| formula | symmetry | theory | remark | bulk modulus K [GPa] | lab value |
|---|---|---|---|---|---|
| ordered TaW0.5Mo0.5 | P4/mmm, No. 123 | PET-MAD-S 1.6 (machine-learned potential) | - | 183 | - |
| ordered V3Te0.5Se0.5 | Pm-3, No. 200 | r²SCAN | - | 189 | - |
| Sc3Pt4In | R-3m | PET-OMat-S (machine-learned potential) | - | 131 | - |
| lithium peroxide | P-6m2, No. 187 | WC | - | 78 | LiO (P63/mmc): bulk modulus 94.77 GPa (powder, synchrotron XRD in a diamond anvil cell to 57 GPa) |
| Cu4CoSn2S7 | C2 | GGA-PBEsol | not the ground state | 81 | - |
| PbSn4STe4 | I4/mmm | PET-OMAD-S (machine-learned potential) | - | 44 | - |
| TaW6 | R-3 | EAM (force field) | - | 292 | - |
| Cs2TlSb | P2_1/m, No. 11 | PET-MAD-S 1.6 (machine-learned potential) | - | 11 | - |
| Ti2Pt6CuAg3 | Cm, No. 8 | EAM (force field) | doubtful: it relaxed to a cell whose proportions differ from the given one's by over 8% | 198 | - |
| V7W6 | R-3m, No. 166 | GGA-PBEsol | - | 261 | - |
| Rb2Na2Cu2SbP | Pm | MACE-MPA-0 (machine-learned potential) | doubtful | 26 | - |
| HgIn2PbBr4 | C2/m, No. 12 | SevenNet-l3i5 (machine-learned potential) | doubtful: it relaxed to a cell whose proportions differ from the given one's by over 8% | 6 | - |
| HgCd2SSe2 | P1, No. 1 | PET-OMat-S+D3(BJ) (machine-learned potential) | - | 52 | - |
| MnBiS2 | C2/m, No. 12 | PET-OMat-S (machine-learned potential) | - | 68 | - |
| TaWMo3 | Cm, No. 8 | PET-OMAD-S (machine-learned potential) | - | 251 | - |
| Ca6Cu2N4SO | I4/mmm | MACE-MPA-0 (machine-learned potential) | - | 78 | - |
| CrRh | Cmmm, No. 65 | GGA-PBEsol | - | 282 | - |
| Be2Ag4SiGeTe8 | Amm2, No. 38 | PET-OMat-S (machine-learned potential) | - | 44 | - |
| Hf3ZrW4Ag4 | I4mm | GGA-PBEsol | - | 175 | - |
| AlGaSe2 | Cm | HSE06+D3(BJ) | - | 36 | - |
| Ta6Co7 | R-3m, No. 166 | MACE-MPA-0 (machine-learned potential) | - | 221 | - |
| HfZr3VN5 | I4mm, No. 107 | MACE-MPA-0 (machine-learned potential) | not the ground state | 250 | - |
| zirconia | P4_2/nmc, No. 137 | r²SCAN | - | 190 | ZrO2 (ZrO2 type, 7-coordinated, P21/c): bulk modulus 210 GPa |
| PbCd3Se4 | I-42m, No. 121 | SOGGA | - | 48 | - |
| FeCo4Ga5 | P4/mmm, No. 123 | PET-OMat-S (machine-learned potential) | - | 173 | - |
| In2NSb | Pmc21 | PET-OMat-S (machine-learned potential) | - | 60 | - |
| Ca2RuH6 | Fm-3m, No. 225 | HSE06 | - | 62 | - |
| CdGaAsS | R3m | PET-MAD-S 1.6 (machine-learned potential) | - | 61 | - |
| Cs2Rb2AgAuP2 | C2, No. 5 | PET-OMat-S+D3(BJ) (machine-learned potential) | - | 20 | - |
| Ni2AgSi | P4/mmm | SevenNet-l3i5 (machine-learned potential) | - | 100 | - |
| Mg2HgSe3 | Cc, No. 9 | MACE-MPA-0+D3(BJ) (machine-learned potential) | - | 48 | - |
| GaAl3As3Bi | R3m, No. 160 | r²SCAN | - | 65 | - |